First-principles data

HSE06+D3 predicts that CAuClSe [Cmcm] has a cell volume per atom of 29.5 A^3/atom. GGA-PBEsol predicts that Ga$_5$AsSb$_4$ [I-4] (lattice parameters set to In$_5$AsSb$_4$ values) has a bulk modulus of 17 GPa. SOGGA predicts that RuIr$_3$Co$_4$ [C2/m] (spiral magnetic structure, 120° turn angle) has a magnetic moment per atom of 0.00 μ_B/atom. PBEsol+D3(BJ) predicts that AgIn$_4$AlSe$_8$ [P-42m] (remark: doubtful: it includes the strain energy of another functional's geometry) has a formation energy of -0.43 eV atom⁻¹. HISS predicts that Fe$_2$MnNi$_4$ [Imm2] has a magnetic moment per atom of 1.79 μ_B/atom. GGA-PBEsol predicts that GeSe$_2$ [I-42d] (under 6 GPa pressure) has a cell volume per atom of 22.1 A^3/atom. TASK predicts that Pt$_3$Ni$_3$Cd$_2$ [Pmmm] (moments aligned ferromagnetically) has an electronic density of states near the Fermi level (within about 0.2 eV) of 0.651 states/eV per atom, a spin polarization near the Fermi level of -50.84 % and a max. atomic spin moment m$_s$ of 0.760 μB. LAK predicts that Al4CO4 [Cmc21] (+2.25% shear strain between [010] and [100]) has a computed lowest direct band-gap energy E$_{dir}$ of 4.584 eV. PET-OMat-S (machine-learned potential) predicts that Zn$_7$HgSe$_7$Te [P3m1] has an elastic constant C$_{44}$ of 20.25 GPa, a ν$_{VRH}$ of 0.302, a polycrystalline longitudinal sound velocity of 3.850 km/s, a polycrystalline shear wave velocity of 2.049 km/s and a θ$_D$ from the mean sound velocity of 232.5 K. HSE predicts that Rb$_2$MoWCl$_{12}$ [R-3m] (+4.5% biaxial strain parallel to (0001), zero out-of-plane strain) has a magnetic moment per atom of 0.00 μ_B/atom. HSE predicts that KCdCrBr$_6$ [P312] (+1% biaxial strain parallel to (0001), zero out-of-plane strain) has an average nearest-neighbor distance ⟨d$_{NN}$⟩ of 2.653 angstrom, a minimum distance from Br to its nearest neighbors of 2.529 angstrom and a longest Br bond length in the first coordination shell of 2.797 angstrom. PET-OMat-S (machine-learned potential) gives Mg$_2$Sc$_2$Co [I4/mmm] (remark: without LO-TO splitting) a highest Γ-point phonon frequency of 268 cm⁻¹. r²SCAN predicts that BaAuGa [Pnma] (on the lattice of CaAuGa) has an electronic density of states near the Fermi level (within about 0.4 eV) of 0.401 states/eV per atom. r²SCAN+SOC gives MgAgZn$_2$Se$_4$ [Ama2] an electronic density of states near the Fermi level (within about 0.4 eV) of 0.385 states/eV per atom. r²SCAN gives MgZn$_6$Te$_7$ [R3m] (biaxially strained by +0.75% in the (11-20) plane) a unit-cell edge length c of 75.45 angstrom, a calculated density of 5.259 g/cm3, an average nearest-neighbor distance ⟨d$_{NN}$⟩ of 2.666 angstrom, a minimum distance from Mg to its nearest neighbors of 2.736 angstrom, a longest Mg bond length in the first coordination shell of 2.814 angstrom and a strain perpendicular to the (11-20) plane of -0.513 %. r²SCAN gives HfMo6P4 [P-6m2] a formation energy of -0.60 eV atom⁻¹. r²SCAN gives hexagonal Al$_4$SiC$_4$ (+2% [0001] uniaxial strain, lateral dimensions fixed) a strain energy of 5.400 meV/atom and a tension-positive uniaxial stress of 7.634 GPa. HSE gives ordered In0.2Ga0.2Al0.6Sb [Cm, No. 8] (biaxially strained by +1.6% in the (001) plane) a computed band gap of 1.17 eV. r²SCAN gives Pb$_3$Au$_2$Zn$_2$P$_4$ [P-3m1] (+1.2% [11-20]/[0001] shear strain) an average nearest-neighbor distance ⟨d$_{NN}$⟩ of 2.627 angstrom, a minimum distance from Pb to its nearest neighbors of 3.067 angstrom and a longest Pb bond length in the first coordination shell of 3.582 angstrom. r²SCAN+rVV10 predicts that Tl$_2$MnSiS$_4$ [I-42m] has a cell volume per atom of 23.3 A^3/atom. LDA predicts that Ga$_4$B$_3$As$_7$ [R3m] (remark: doubtful: it includes the strain energy of another functional's geometry) has a formation energy of -0.01 eV atom⁻¹. PET-OMat-S (machine-learned potential) gives TiTa$_2$NiAl$_8$ [Fmmm] (Fmmm-ordered, unlike-pair fraction 80%) a formation energy of -0.26 eV atom⁻¹. r²SCAN+D3(BJ) predicts that SbSeI [Pnma] (+1.5% biaxial strain in the (001) plane) has a strain energy of 1.695 meV/atom and a mean biaxial stress (tension positive) of 0.574 GPa. GGA-PBEsol gives PdSn3 [Cmce] (-1% biaxial strain in the (001) plane) a cell volume per atom of 22.0 A^3/atom. In the lab, unstrained PdSn3 (Cmce) shows a volume of 22.60 Å³/atom (diffraction).